Computed values

| crystal | space group | case | theory | remark | result | observed |
|---|---|---|---|---|---|---|
| Ba3SrNb2O9 | P-3m1 | Lu substituting for Nb, 1 in 4 | DFT (PBEsol) | - | M_tot per cell 1.982 Bohr magnetons; maximum local spin moment 0.470 Bohr magnetons | - |
| Ag2AlBO4 | I-4 | - | MACE-MPA-0 (machine-learned potential) | - | G_Hill 40.74 GPa; Hill-averaged Young's modulus 111.0 GPa; c11 202.7 GPa; c12 97.88 GPa; c13 113.0 GPa; c33 156.2 GPa | - |
| Zn2PN3 | Cmc21 | Sb substituting for P, 25% Sb | hybrid DFT (HSE06) | - | theoretical largest energy gap near the Fermi level 3.232 eV; theoretical E_LUMO − E_HOMO 3.232 eV | undoped Zn2PN3 (Cmc21): band gap 3.8 eV (powder, 295 K, diffuse reflectance) |
| Ag3GaBi3S8 | R-3m | neutral Bi vacancy, 30-atom cell, from the pure elements | r2SCAN-L | doubtful: it includes the strain energy of another functional's geometry | formation energy 2.84 eV | - |
| A15 Ti3Au | - | platinum on the titanium site, 1 out of 24 | HISS | - | density of states within about 0.4 eV of the Fermi energy 0.503 states/eV per atom | - |
| SrPdTe | P63/mmc | S substituting for Te, 1 in 18 | PET-OMAD-S (machine-learned potential) | - | ΔE_sub -0.15 eV | - |
| Sc5Ge2Te2 | Cmce | arsenic on the germanium site, 1 out of 8 | DFT (r2SCAN) | - | ΔE_sub -0.73 eV | - |
| ordered SnS1.5Se0.5 | P3m1 | arsenic on the sulfur site (site 4 of 6), 1 out of 18 | rev-vdW-DF2 | - | ΔE_sub 1.97 eV | - |
| Sc2HfCu | P4/mmm | - | PET-OMAD-S (machine-learned potential) | - | compression modulus 79 GPa | - |
| Bi2InS4I(010) | C2/m | 7.9 Å slab | HISS+SOC | - | theoretical band gap E_g 2.67 eV | - |
| Rb4Hg2O(010) | C2/m | 10.7 Å slab | DFT (r2SCAN) | - | density of states within about 0.2 eV of the Fermi energy 0.537 states/eV per atom | - |
| LiTl2TiCl6(10-10) | R-3 | 4.0 Å slab | hybrid DFT (HSE06) | - | E_vac − E_VBM 5.93 eV | - |
| MgSnO2 | Pmm2 | - | rVV10 | - | theoretical band gap E_g 1.37 eV | - |
| Ca3Zn8In3 | C2/m | neutral indium vacancy defect (8-fold site), 28-atom supercell, referenced to the pure elements | r2SCAN+SOC | doubtful: it includes the strain energy of another functional's geometry | formation energy 1.39 eV | - |
| Hf4Zr2S3 | P-1 | - | r2SCAN+D3(BJ) | - | density of states within about 0.4 eV of the Fermi energy 0.313 states/eV per atom; ΔH_mix relative to Zr2S (P-3m1) and Hf2S (P-3m1) 1.983 meV per atom | - |
| nickel disilicide (NiSi2) | - | slab cut parallel to the (311) plane, ~15 Å thick, outermost Si replaced by Al | DFT (LDA) | - | work function 4.78 eV | - |
| BaMg2Ag4Zn | R-3m | - | DFT (PBEsol) | - | density of states within about 0.2 eV of the Fermi energy 0.445 states/eV per atom | - |
| PtPd3In4 | R3 | neutral palladium on the indium site (next to 6 In, 6 Pd and 1 Pt), 32 atoms per supercell | r2SCAN+SOC | - | density of states within about 0.4 eV of the Fermi energy 0.380 states/eV per atom | - |
| ordered Hf0.5Zr0.5InN2 | Imma | - | PET-MAD-S 1.6 (machine-learned potential) | - | enthalpy of formation -0.89 eV per atom | - |
| La8GeSe4S3 | R-3m | neutral native germanium interstitial, 32-atom supercell, referenced to the pure elements | PET-OMat-S (machine-learned potential) | - | formation energy 2.13 eV | - |
| lithium zirconate (Li2ZrO3) | Cmmm | (100) surface, 6.3 Å slab | DFT (LDA) | - | theoretical band gap E_g 1.69 eV | bulk Li2ZrO3 (C2/c): smallest direct gap 5.5 eV (powder, UV-vis diffuse reflectance) |
| MnFe2Ni | I4/mmm | - | DFT (PBEsol) | doubtful | density of states within about 0.4 eV of the Fermi energy 1.023 states/eV per atom; spin polarization near the Fermi level -24.43 %; maximum local spin moment 2.247 Bohr magnetons | - |
| ordered CuAl0.25Ga0.75O2 | C2/m | - | DFT (PBEsol) | - | enthalpy of formation -1.59 eV per atom | - |
| Sr2CaCu2 | P4/mbm | neutral copper vacancy defect, 30 atoms per supercell | DFT (PBEsol) | - | density of states within about 0.4 eV of the Fermi energy 0.669 states/eV per atom | - |